1. Ge2ZrTiO6 [P4/mmm], at 4 GPa: PBEsol calculated electronic band gap 1.16 eV
2. 2H-silicon, +3.6% biaxial strain in the (0001) plane: PBEsol (remark: without LO-TO splitting) highest phonon wavenumber at q = 0 (without LO–TO splitting) 486 cm⁻¹ [experiment: unstrained Si (4-layer polytype, P63/mmc): highest zone-centre phonon 516 cm⁻¹ (powder, Raman at room temperature)]
3. tetragonal BTO, at 2.5 GPa: rigid-ion Morse (force field) (remark: doubtful; without LO-TO splitting) highest phonon wavenumber at q = 0 (without LO–TO splitting) 656 cm⁻¹ [experiment: BaTiO3 (P4mm) at ambient pressure: highest zone-centre phonon 515 cm⁻¹ (single crystal, Raman)]
4. hafnium disulfide (HfS2), ultrathin sheet, on the lattice of TaS2: PBE average nearest-neighbor distance 2.503 Å, vertical height h between the lowest and highest atoms 3.134 Å, average distance from the Hf site to its 6 nearest neighbors 2.503 Å
5. Ti3NbCo12 [Cmmm, no. 65]: PET-OMat-S (machine-learned potential) minimum optical phonon frequency ω_min at the Γ point (imaginary modes negative) 133.2 cm⁻¹
6. Ga4AsSb3 [R3m, no. 160], +3% biaxial strain in the (0001) plane: PBEsol unit-cell parameter a 4.380 Å, lattice parameter c 81.84 Å, density 5.269 g/cm³, average nearest-neighbor distance 2.597 Å, minimum distance from Ga to its nearest neighbors 2.458 Å, maximum first-shell bond length around gallium 2.672 Å
7. ThPdSn [F-43m]: AM05 enthalpy of formation -0.88 eV atom⁻¹
8. MnP-type nickel monosilicide, -0.5% uniaxial strain along [010]: GFN1-xTB (tight binding) (remark: doubtful: it relaxed to a cell whose proportions differ from the given one's by over 8%) E(ε) − E(0) -0.007 meV per atom, uniaxial stress σ (positive in tension) -0.217 GPa
9. CsAuSe [Cmcm, no. 63]: PBEsol (remark: without LO-TO splitting) highest phonon wavenumber at q = 0 (without LO–TO splitting) 234 cm⁻¹
10. B2NAs [P3m1, no. 156], on the lattice of B2NP: PBE N(E) within ~0.2 eV of E_F 0.070 states/eV per atom
11. ScHf3Al12 [P4mm, no. 99], -3% uniaxial strain along [001]: PBE average transverse strain 0.599 %
12. MoReTe4 [P-6m2, no. 187], at 4 GPa: r2SCAN+rVV10 (remark: doubtful) DOS at E_F 0.671 states/eV per atom
13. In4GeO8 [C2/m, no. 12]: LDA (remark: doubtful: it includes the strain energy of another functional's geometry) enthalpy of formation -1.80 eV atom⁻¹
14. Sc2InAl2N5 [R3m, no. 160]: PBEsol conduction-band effective mass 0.46 m₀
15. Ti4Ru5Ni [P4/mmm]: optB88-vdW (remark: doubtful: it includes the strain energy of another functional's geometry) enthalpy of formation -0.55 eV atom⁻¹
16. sapphire (aluminum oxide), at 15 GPa: PBEsol (V − V_0)/V_0 -5.352 %